Computed values

PBE0@PBE predicts that trigonal ZnCdSSe(11-20) (P3m1) (slab thickness = 8.2 Å) has a computed smallest direct gap of 3.525 eV. In experiments on Cd0.5Zn0.5S0.5Se0.5 (wurtzite, P63mc), the band gap is 2.45 eV (film, 300 K, optical transmission). DFT-PBEsol gives the (010) surface of M'-LuTaO4 (P2/c) (16.2 Å film) a computed smallest direct gap of 4.143 eV. TPSS gives alpha-quartz silicon(IV) oxide a computed smallest direct gap of 6.539 eV. In experiments on SiO2 (P42/mnm), the optical gap is 8.75 eV (single crystal, 290 K, optical absorption threshold). RPBE+D3 gives a sheet of BiSbSeTe2 (R3m) (2 layers) a computed smallest direct gap of 0.563 eV. PBE0@PBE gives wurtzite AlAs (P63mc) a computed smallest direct gap of 3.133 eV. Experiment gives AlAs (zincblende, F-43m) a smallest direct gap of 3.0 eV. HSE06@PBE predicts that a 2D form of hexagonal H2CdO2 (3-layer stack) has a computed smallest direct gap of 3.563 eV. DFT-HSE06 predicts that tetragonal ZnMg3O4(110) (P4/mmm) (slab thickness = 4.3 Å) has a computed smallest direct gap of 4.191 eV. HSE06@PBE predicts that tetragonal AlIn2P3 (I-4m2) has a computed smallest direct gap of 2.108 eV. HSE06@PBE predicts that the (100) surface of MgPbO2 (P4/nmm) (4.0 Å film) has a computed smallest direct gap of 2.819 eV. DFT-HSE06 gives the (10-10) surface of wurtzite InN (P63mc) (12.2 Å film) a computed smallest direct gap of 0.933 eV. As measured, bulk InN (P63mc) has a band gap of 0.7 eV (approximate). DFT-PBE predicts that monoclinic Be3MgO4(010) (Cm) (slab thickness = 7.1 Å) has a computed smallest direct gap of 3.883 eV. r2SCAN+rVV10 predicts that orthorhombic diantimony triselenide (Pnma) has a computed smallest direct gap of 1.013 eV. Measurements on Sb2Se3 (Pnma) find a smallest direct gap of 1.17 eV (orthorhombic, 298 K). vdW-DF-cx predicts that the (11-20) surface of delafossite CuInO2 (R-3m) (6.7 Å film) has a computed smallest direct gap of 0.326 eV. revPBE predicts that rhombohedral CsGeBr3 (R3m) has a computed smallest direct gap of 1.533 eV. DFT-HSE06 predicts that the (110) surface of tetragonal SiS2 (I-42d) (7.6 Å film) has a computed smallest direct gap of 3.411 eV. HSE06@PBE predicts that the (010) surface of Al4P3As (Cm) (5.9 Å film) has a computed smallest direct gap of 1.095 eV. r2SCAN+D3(BJ) predicts that 2H-carborundum has a computed smallest direct gap of 4.461 eV. Experiment gives SiC (cubic, F-43m) a smallest direct gap of 6.0 eV (300 K). DFT-HSE06 gives a 2D form of monoclinic indium(II) selenide (4-layer stack) a computed smallest direct gap of 2.065 eV. As measured, bulk InSe (rhombohedral, R3m) has a smallest direct gap of 1.35 eV. HSE06@PBE gives a 2D form of rhombohedral GaInSSe (R3m) (4-layer stack) a computed smallest direct gap of 1.200 eV. optB88-vdW gives the (111) surface plane of gray tin (elemental tin) (H-capped slab of thickness 3.8 Å) a computed smallest direct gap of 0.377 eV. Measurements on bulk Sn (α (gray tin), Fd-3m) find a band gap of 0.0 eV (zero-gap). PBE0@PBE gives the (010) surface of InGa3P4 (Cm) (5.9 Å film) a computed smallest direct gap of 2.020 eV. DFT-PBEsol predicts that the (010) surface of MgCd3S2Se2 (Cm) (4.2 Å film) has a computed smallest direct gap of 2.287 eV. HSE06@PBE gives zinc blende boron monophosphide(110) (F-43m) (slab thickness = 9.6 Å) a computed smallest direct gap of 2.387 eV. Experimentally, BP (F-43m) has a smallest direct gap of 4.25 eV (film, photo- and electroreflectance). r2SCAN+D3(BJ)-ATM predicts that monoclinic InAlSc2N4(010) (Cm) (slab thickness = 4.7 Å) has a computed smallest direct gap of 1.331 eV.